With GGA-PBE, we obtain for SiO2 in P6222 (-1.2% biaxial strain in the (0001) plane) a volume of 13.9 Å³ per atom. Experiment gives unstrained SiO2 (P6222) a volume of 13.23 Å³/atom (diffraction).

With GGA-PBEsol, we obtain for γ-CuBr in #216 ((111) in-plane biaxial strain of +2%) a volume of 22.4 Å³ per atom. In the lab, unstrained CuBr (F-43m) shows a volume of 23.03 Å³/atom (diffraction).

Calculations on HfSi3O8 in C222 with r²SCAN yield a volume of 9.8 Å³ per atom.

With PET-OMat-S (machine-learned potential), we obtain for ordered Zr0.5Ti0.5Ge in #51 a volume of 17.9 Å³ per atom.

Calculations on AgCoVF6 in #35 with PBE+U yield a volume of 13.8 Å³ per atom.

With SevenNet-l3i5+D3(BJ) (machine-learned potential), we obtain for Zn2HfGeO6 in #146 a volume of 10.7 Å³ per atom.

Calculations on RuNiCu in #42 (P = 5 GPa) with GGA-PBE yield a volume of 12.3 Å³ per atom.

Calculations on Hf3GeO8 in C2/m with PBE+rVV10L yield a volume of 11.9 Å³ per atom.

Calculations on BaSrHfPbO6 in #216 with GGA-PBE yield a volume of 15.2 Å³ per atom.

With PET-OMAD-S (machine-learned potential), we obtain for WTiO4 in #30 ([100] axis strained uniaxially by -1.6%) a volume of 10.7 Å³ per atom.

Calculations on Ti2Hf3Nb2C7 in Imm2 (at 10 GPa) with GGA-PBEsol yield a volume of 10.8 Å³ per atom.

With GGA-PBEsol, we obtain for NiRhAsBi in #156 a volume of 17.6 Å³ per atom.

Calculations on TaWMo2S8 in Imm2 (+2.4% biaxial strain in the (010) plane) with PBE+D3(BJ) yield a volume of 18.4 Å³ per atom.

With PET-OMAD-S (machine-learned potential), we obtain for WSiC2 in Cm a volume of 11.5 Å³ per atom.

Calculations on Ti2N2O in #36 ([001] axis strained uniaxially by -1%) with GGA-PBE yield a volume of 16.6 Å³ per atom.

Calculations on Bi4O3S3 in #5 with r2SCAN+D3(BJ)-ATM yield a volume of 21.7 Å³ per atom.